Computed values

PET-OMat-S (machine-learned potential) predicts that Mn6Pd5Ni (space group Immm) (remark: not the ground state) has an E$_{form}$ of -0.17 eV atom⁻¹.

r2SCAN+rVV10 predicts that ScSiSe$_{3}$ (space group Cmc2$_{1}$) has an E$_{form}$ of -1.02 eV atom⁻¹.

r2SCAN+D3(BJ) gives MgBi2Te4 (space group R-3m) an E$_{form}$ of -0.47 eV atom⁻¹.

SCAN predicts that Mo$_{2}$TiSiC$_{4}$ (space group P3m1) has an E$_{form}$ of 0.15 eV atom⁻¹.

vdW-DF2 predicts that FeIr$_{2}$Ge (space group Fm$\bar{3}$m) has an E$_{form}$ of 0.12 eV atom⁻¹.

r2SCAN predicts that BaHTeI (space group P63mc) has an E$_{form}$ of -1.23 eV atom⁻¹.

LDA gives YNiIn (space group P6$_{3}$/mmc) (remark: doubtful: it includes the strain energy of another functional's geometry) an E$_{form}$ of -0.41 eV atom⁻¹.

HSE06 predicts that BaLa$_{2}$MnS$_{5}$ (space group I4/mcm) (moments aligned ferromagnetically) (remark: doubtful: it includes the strain energy of another functional's geometry) has an E$_{form}$ of -2.13 eV atom⁻¹.

AM05 gives WPbO$_{4}$ (space group P2$_{1}$3) (remark: doubtful: it includes the strain energy of another functional's geometry) an E$_{form}$ of -1.89 eV atom⁻¹. Experiment gives WPbO4 (tetragonal, I41/a) a formation enthalpy of -1121.3 kJ/mol, or -1.9369 eV/atom (298 K).

r2SCAN+rVV10 gives Ti2Se3Te (space group R3m) an E$_{form}$ of -1.06 eV atom⁻¹.

SevenNet-l3i5 (machine-learned potential) gives CeTeF (space group P4/nmm) an E$_{form}$ of -2.52 eV atom⁻¹.

PET-OMat-S (machine-learned potential) predicts that ordered Rb$_{0.5}$Na$_{0.5}$CuH$_{2}$ (space group F$\bar{4}$3m) has an E$_{form}$ of -0.05 eV atom⁻¹.

PET-OMAD-S (machine-learned potential) predicts that GaAl$_{4}$BP$_{6}$ (space group P3m1) has an E$_{form}$ of -0.38 eV atom⁻¹.

r2SCAN predicts that SnPSe (space group Immm) (remark: doubtful: it includes the strain energy of another functional's geometry) has an E$_{form}$ of 0.06 eV atom⁻¹.

PET-OMat-S (machine-learned potential) gives Gd$_{2}$Ag$_{2}$In (space group P4/mbm) an E$_{form}$ of -0.38 eV atom⁻¹.

optPBE-vdW predicts that Mg2FeH6 (space group Fm-3m) (remark: doubtful: it includes the strain energy of another functional's geometry) has an E$_{form}$ of -0.30 eV atom⁻¹. Measurements on Mg2FeH6 (Fm-3m) find a formation enthalpy of -232 kJ/mol (from the van 't Hoff equation).

SevenNet-l3i5 (machine-learned potential) gives LaCuO$_{3}$ (space group R$\bar{3}$c) an E$_{form}$ of -2.01 eV atom⁻¹.

r2SCAN predicts that RuCo$_{2}$Ni$_{2}$Si$_{10}$ (space group R3m) has an E$_{form}$ of -0.38 eV atom⁻¹.

LDA predicts that NiAuAg$_{3}$In (space group P$\bar{6}$m2) (remark: doubtful: it includes the strain energy of another functional's geometry) has an E$_{form}$ of 0.05 eV atom⁻¹.

r2SCAN+rVV10 gives SnGeSe$_{3}$ (space group P$\bar{3}$1m) an E$_{form}$ of -0.34 eV atom⁻¹.

PET-MAD-S 1.6 (machine-learned potential) predicts that AuCdAlTe$_{3}$ (space group Cm) has an E$_{form}$ of -0.42 eV atom⁻¹.

r2SCAN predicts that Zr3TiSb2As2 (space group P-6m2) (P3m1 order with 15% unlike pairs) (remark: doubtful: a label or description may not fit the structure that was computed) has an E$_{form}$ of -1.07 eV atom⁻¹.

HSE06 predicts that Cs2CeCl6 (space group Fm-3m) has an E$_{form}$ of -2.22 eV atom⁻¹. As measured, Cs2CeCl6 (phase not stated) has a formation enthalpy of -1974.1 kJ/mol (298 K).

HSE06 gives Ir4Rh4Zn4Al3Ge (space group P-42m) an E$_{form}$ of -0.84 eV atom⁻¹.